crystal  symmetry  system  functional  volume [Å³ per atom]  experiment
LiNaTaNbSe$_{6}$  Amm2  periodic 2/2 multilayer  PET-OMat-S (machine-learned potential)  35.7  -
tetragonal scheelite bismuth vanadium tetraoxide  -  -  HSE06  12.7  BiVO4 (Pbcn): volume = 13.51 Å³/atom (diffraction)
CaYSeS  P4/mmm  periodic 1/1 multilayer  optB88-vdW  23.2  -
MgNbFeCo  P4/nmm  periodic 1/1 multilayer  PBEsol  13.1  -
NaLiCa$_{2}$Cl$_{6}$  R3  periodic 2/2 multilayer  PBEsol  24.3  -
4H-zinc monoselenide  -  -  PBEsol  22.4  ZnSe (F-43m): volume = 22.76 Å³/atom (diffraction)
PdCuTe2Se2  P2  4 + 4 superlattice  r2SCAN  23.3  -
CeCoSiH  P4/nmm  -  SOGGA11  14.2  -
FePtNiCu  I$\bar{4}$m2  -  EAM (force field)  11.8  -
PbGe$_{3}$C  Imm2  -  PBEsol  19.3  -
Hf$_{2}$Ru$_{2}$SiGe  P$\bar{6}$m2  periodic 2/2 multilayer  AM05  15.9  -
ReMoB$_{2}$  P2/c  periodic 2/2 multilayer  MACE-MPA-0 (machine-learned potential)  10.2  -
Ba$_{2}$Ag$_{4}$Zn$_{2}$SiGe  Pmm2  periodic 1/1 multilayer  HSE06  23.4  -
NbCo$_{4}$Cu  F$\bar{4}$3m  -  r2SCAN  12.1  -
Hf$_{2}$CoSb  P2$_{1}$/m  -  PET-OMat-S (machine-learned potential)  19.5  -
Nb$_{2}$Mo$_{5}$W$_{5}$  P2/m  periodic 1/1 multilayer  HSE06  15.9  -
Sr4GeSi3  Pmm2  -  HSE06  27.9  -
Ag$_{2}$AsPSe$_{2}$  Pmn2$_{1}$  periodic 2/2 multilayer  PBEsol  23.4  -
BaSnN$_{2}$  I$\bar{4}$2d  -  r2SCAN  18.6  -
bcc metallic silver  -  -  SG4  16.8  Ag (Fm-3m): volume = 16.87 Å³/atom (diffraction)
Ca$_{2}$AgMg  P2$_{1}$/m  -  PET-MAD-S 1.6 (machine-learned potential)  29.1  -
TaMoVCrC$_{2}$  Pm  periodic 1/1 multilayer  HSE06  11.5  -
AgAu  Pm$\bar{3}$m  periodic 1/1 multilayer  EAM (force field)  17.2  -
B1 indium monoantimonide  -  -  vdW-DF-cx  28.2  InSb (F-43m): volume = 33.85 Å³/atom (diffraction)